DFT results

| crystal | space group | system | method | remark | result | lab value |
|---|---|---|---|---|---|---|
| Ag2CdGeS4 | I-42m | - | DD-RSH-CAM | - | theoretical largest energy gap near the Fermi level 2.068 eV; theoretical energy gap between occupied and unoccupied states 2.068 eV | Ag2CdGeS4 (Pna21): band gap = 2.32 eV (UV/vis/NIR diffuse reflectance) |
| Ca2Zn2P3 | P-1 | Se substituting for P (next to 3 Ca and 4 Zn), 1 in 12 | r2SCAN+D4 | - | theoretical largest energy gap near the Fermi level 0.586 eV; theoretical energy gap between occupied and unoccupied states 0.000 eV | - |
| LaCrP2O8 | P-3, #147 | point defect Ge_P, 1 in 6 | HSE06 | doubtful | theoretical largest energy gap near the Fermi level 2.056 eV | - |
| chalcopyrite zinc silicon diphosphide | - | point defect Cl_P, 1 in 16 | HSE06 | - | theoretical largest energy gap near the Fermi level 0.933 eV; theoretical energy gap between occupied and unoccupied states 0.896 eV | undoped ZnSiP2 (chalcopyrite, I-42d): band gap = 2.15 eV (single crystal, 77 K, pseudodirect, lowest of three valence bands, polarized optical absorption) |
| Al7P6As | R3m, #160 | neutral point defect Vac_P (site 3 of 6), 56-atom cell | HSE06 | doubtful | theoretical largest energy gap near the Fermi level 0.738 eV; net magnetic moment of the simulation cell (spin only) 0.500 μB; maximum spin magnetic moment on a single atom 0.049 μB | - |
| γ-Sr2GeSe4 | - | point defect P_Se (3-fold site), 1 in 16 | r2SCAN+D3(BJ) | doubtful | theoretical largest energy gap near the Fermi level 0.917 eV | undoped Sr2GeSe4 (Ama2): band gap = 2.0 eV (optical) |
| Ga4Al3P4As3 | Imm2, #44 | - | EV93 | - | theoretical largest energy gap near the Fermi level 1.658 eV; theoretical energy gap between occupied and unoccupied states 1.658 eV | - |
| magnesium gold fluoride MgAuF5 | P-1, #2 | - | HSE06 | - | theoretical largest energy gap near the Fermi level 4.518 eV; theoretical energy gap between occupied and unoccupied states 4.518 eV | - |
| hafnium triselenide (HfSe3) | P21/m, #11 | - | LDA | - | theoretical largest energy gap near the Fermi level 0.212 eV; theoretical energy gap between occupied and unoccupied states 0.212 eV | optical gap = 1.02 eV (ZrSe3 type, diffuse reflectance spectroscopy) |
| scheelite-type CaMoO4 | I41/a | Pd substituting for Ca, 1 in 4 | HSE06 | - | theoretical largest energy gap near the Fermi level 3.068 eV; theoretical energy gap between occupied and unoccupied states 3.068 eV; net magnetic moment of the simulation cell (spin only) 2 μB; maximum spin magnetic moment on a single atom 1.420 μB | undoped CaMoO4 (tetragonal scheelite, I41/a): band gap = 4.5 eV (single crystal, optical absorption) |
| gadolinium yttrium oxide Gd3YO6 | R-3, #148 | point defect Al_Y (site 2 of 2), 1 in 4 | HSE06 | - | theoretical largest energy gap near the Fermi level 5.442 eV; theoretical energy gap between occupied and unoccupied states 5.442 eV; net magnetic moment of the simulation cell (spin only) 84 μB; maximum spin magnetic moment on a single atom 6.926 μB | - |
| Sn2Pt2S7Se | Pm | - | HSE06+D3(BJ) | - | theoretical largest energy gap near the Fermi level 1.589 eV; theoretical energy gap between occupied and unoccupied states 1.589 eV | - |
| ordered GeS0.375Se0.625 | P1, #1 | - | B1WC | - | theoretical largest energy gap near the Fermi level 1.717 eV; theoretical energy gap between occupied and unoccupied states 1.717 eV | - |
| WSSe | P-6m2, #187 | - | HSE06+D3(BJ) | - | theoretical largest energy gap near the Fermi level 1.233 eV; theoretical energy gap between occupied and unoccupied states 1.233 eV | WSSe (P3m1): optical gap = 1.9 eV (film, 1 layer, 0 K, photoluminescence) |
| PbSnSSe | P21/m, #11 | neutral point defect S_Pb, 32-atom cell | HSE06 | - | theoretical largest energy gap near the Fermi level 0.717 eV; theoretical energy gap between occupied and unoccupied states 0.026 eV | - |
| germanium oxide (GeO2) | Ima2, #46 | neutral point defect Vac_O (site 2 of 3), 36-atom cell | r2SCAN0 | - | theoretical largest energy gap near the Fermi level 5.805 eV; theoretical energy gap between occupied and unoccupied states 5.805 eV | undoped GeO2 (rutile, P42/mnm): band gap = 4.68 eV |
| lithium niobite (LiNbO2) | P63/mmc, #194 | point defect Ni_Li, 1 in 8 | SCAN+rVV10 | - | theoretical largest energy gap near the Fermi level 1.401 eV; theoretical energy gap between occupied and unoccupied states 0.000 eV | - |
| NaSrLaBr6 | P3 | - | DD-PBE0 | - | theoretical largest energy gap near the Fermi level 6.084 eV; theoretical energy gap between occupied and unoccupied states 6.084 eV | - |
| magnesium aluminum selenide MgAl2Se4 | I-4, #82 | neutral point defect Vac_Al (site 1 of 2), 35-atom cell | r²SCAN | - | theoretical largest energy gap near the Fermi level 1.562 eV; theoretical energy gap between occupied and unoccupied states 0.549 eV | - |
| fergusonite lutetium orthoniobate | C2/c, #15 | point defect P_O (4-fold site), 3.12% P | HSE06 | - | theoretical largest energy gap near the Fermi level 1.819 eV; theoretical energy gap between occupied and unoccupied states 1.819 eV; net magnetic moment of the simulation cell (spin only) 1 μB; maximum spin magnetic moment on a single atom 0.416 μB | - |
| ordered Hg0.2Zn0.8S0.4Te0.6 | Cm, #8 | neutral point defect Hg_Zn (site 2 of 4), 30-atom cell | HSE06 | - | theoretical largest energy gap near the Fermi level 1.176 eV; theoretical energy gap between occupied and unoccupied states 1.176 eV | - |
| H2ZnSO5 | C2/c | neutral H vacancy, 36-atom cell | r2SCAN+D4 | - | theoretical largest energy gap near the Fermi level 4.323 eV; theoretical energy gap between occupied and unoccupied states 0.603 eV | - |
| Cd5B3O9F | Cm, #8 | - | optB88-vdW | - | theoretical largest energy gap near the Fermi level 1.798 eV; theoretical energy gap between occupied and unoccupied states 1.798 eV | - |
| magnesium methanide (Mg2C) | Fm-3m, #225 | point defect Mn_Mg, 1 in 32 | DSH | - | theoretical largest energy gap near the Fermi level 1.405 eV; theoretical energy gap between occupied and unoccupied states 1.405 eV; net magnetic moment of the simulation cell (spin only) 5 μB; maximum spin magnetic moment on a single atom 4.518 μB | - |
| Zn3Ta2O8 | C2/c | Pd substituting for Ta, 1 in 4 | PBEsol | - | theoretical largest energy gap near the Fermi level 1.716 eV; theoretical energy gap between occupied and unoccupied states 0.025 eV | undoped Zn3Ta2O8 (C2/c): band gap = 4.5 eV (powder, UV-Vis diffuse reflectance) |
| SnGe5Te6 | Pm, #6 | neutral point defect Vac_Te (site 1 of 4), 24-atom cell | HSE06 | - | theoretical largest energy gap near the Fermi level 0.245 eV; theoretical energy gap between occupied and unoccupied states 0.000 eV | - |
| ordered Sc0.875Al0.125N | Pmmm, #47 | neutral point defect Vac_Sc (site 2 of 4), 32-atom cell | DD-PBE0 | - | theoretical largest energy gap near the Fermi level 0.444 eV; theoretical energy gap between occupied and unoccupied states 0.000 eV | - |
| Hg3Zn5S5Se3 | P3m1 | - | HSE06 | - | theoretical largest energy gap near the Fermi level 0.682 eV; theoretical energy gap between occupied and unoccupied states 0.682 eV | - |
| In2AsSb | Pmc21 | neutral O interstitial, 32-atom cell | B1WC | - | theoretical largest energy gap near the Fermi level 0.658 eV; theoretical energy gap between occupied and unoccupied states 0.658 eV | InAs0.50Sb0.50 (alloy, zinc blende, F-43m): band gap = 0.11 eV (film, 5 K, magneto-infrared transmission) |
| ScGaAl2N4 | Cmmm | - | HSE06 | - | theoretical largest energy gap near the Fermi level 3.473 eV; theoretical energy gap between occupied and unoccupied states 3.473 eV | - |
| Cd2Hg4Se3Te3 | Cm, #8 | neutral point defect Vac_Hg (next to 1 Se and 3 Te), 36-atom cell | HSE06 | - | theoretical largest energy gap near the Fermi level 0.470 eV; theoretical energy gap between occupied and unoccupied states 0.000 eV | - |
| cesium octafluororhenate(VII) (CsReF8) | P4/nmm, #129 | - | PBEsol | doubtful | theoretical largest energy gap near the Fermi level 2.128 eV | - |